Computed values

ordered Ta0.5Nb0.5C (space group No. 187), +3% shear deformation between [11-20] and [1-100]
functional: r2SCAN
calculated band-gap energy: 0.00 eV

WReS4, sheet, +2% biaxial strain in its plane
functional: PBE
calculated band-gap energy: 0.00 eV

anduoite (As2Ru), +1.6% biaxial strain parallel to (001)
functional: GW (G0W0@PBE)
calculated band-gap energy: 0.73 eV
observed: unstrained As2Ru (Pnnm): band gap = 0.69 eV (powder, temperature-dependent resistivity)

Ga5AlAs6 (space group P3m1), +1.2% biaxial strain in the (0001) plane
functional: HSE06@PBE
calculated band-gap energy: 1.12 eV